O9Te2V2 (Fdd2), +3% biaxial strain in the (001) plane, other dimensions held / DFT (r2SCAN) (remark: doubtful) / orientationally averaged effective hole mass (harmonic average): 2.715 mₑ
CeCu2LaSn2 (P-3m1), -1.5% biaxial strain in the (11-20) plane / DFT-PBE / strain along the (11-20) plane normal: 0.979 %
BaMg4Sb4Sr (P2/m) / PET-OMat-S (machine-learned potential) / cell volume per atom: 32.0 Å3/atom
trigonal Te (P3_221) / DFT (r2SCAN) / C33: 60.11 GPa / C44: 24.14 GPa / ν_H: 0.216 / longitudinal sound speed in the polycrystalline material: 2.323 km s⁻¹ / transverse elastic wave velocity in the polycrystal: 1.398 km s⁻¹ / Debye characteristic temperature from elastic data: 139.2 K [expt.: C33 70.8 GPa (single crystal), C44 31.8 GPa (single crystal), Poisson's ratio 0.33 (hexagonal), longitudinal speed of sound 2610 m/s, or 2.61 km/s, transverse speed of sound 1.41 km/s (polycrystal, 98% dense, ultrasonic pulse-echo), Debye temperature 153 K (low temperature limit)]